{"compound": "rock-salt MnTe", "space_group": "Fm-3m", "system": "(100) slab", "method": "r²SCAN+rVV10", "surface formation energy [J/m2]": 0.44}
{"compound": "LiCaN", "space_group": "P4/nmm", "method": "r²SCAN, of the electrons alone, at long wavelengths", "RI": 2.389, "birefringence δ": 0.000}
{"compound": "RbInSe₂", "space_group": "P4₁2₁2", "method": "r²SCAN+rVV10", "total magnetic moment per atom [Bohr magnetons per atom]": 0.00}
{"compound": "epsilon-MoO₃", "method": "DFT (r2SCAN)", "formation energy [eV/atom]": -2.04, "measured": "MoO3 (Pnma): formation enthalpy -745.3 kJ/mol (298 K, Kubaschewski thermochemical tables)"}
{"compound": "NaBe₄P₃", "space_group": "R-3m", "method": "r²SCAN+rVV10", "frequency of the lowest-lying optical mode [cm-1]": 117, "highest zone-centre phonon wavenumber with the longitudinal-optical (LO) correction [cm-1]": 688, "frequency ω for in-phase motion of sodium and its periodic copies [cm-1]": 172}
{"compound": "HgI₂", "space_group": "I-42d", "method": "r²SCAN+rVV10", "calculated density [g cm⁻³]": 6.28, "decomposition energy ΔE_d (compound minus competing phases) [meV per atom]": 5, "cohesive energy [eV/atom]": 1.54, "measured": "HgI2 (P42/nmc): cohesive energy 1.31 eV per atom (heats of formation); HgI2 (red tetragonal, P42/nmc): density 6.28 g/cm³ (298 K)"}
{"compound": "LaYSi2", "space_group": "Cmcm", "method": "DFT (r2SCAN)", "total magnetic moment per atom [Bohr magnetons per atom]": 0.00}
{"compound": "Ti₂NiB₂", "space_group": "Cmmm", "method": "DFT (r2SCAN)", "calculated density [g cm⁻³]": 5.59, "decomposition energy ΔE_d (compound minus competing phases) [meV per atom]": 25, "cohesive energy [eV/atom]": 6.09, "total density of states (TDOS) at E_F [per eV per atom]": 0.55}
{"compound": "Na2SnCl4", "space_group": "Cmmm", "method": "r²SCAN+rVV10", "calculated E_g [eV]": 3.24}
{"compound": "HfNbN₂", "space_group": "P6₃/mmc", "method": "DFT (r2SCAN)", "V/N [Å³/atom]": 11.2}
{"compound": "LaMgSi₂", "space_group": "Cmmm", "method": "DFT (r2SCAN)", "formation energy [eV/atom]": -0.62}
{"compound": "FrMgF3", "space_group": "Pm-3m", "method": "hybrid DFT (HSE06)", "calculated E_g [eV]": 7.78}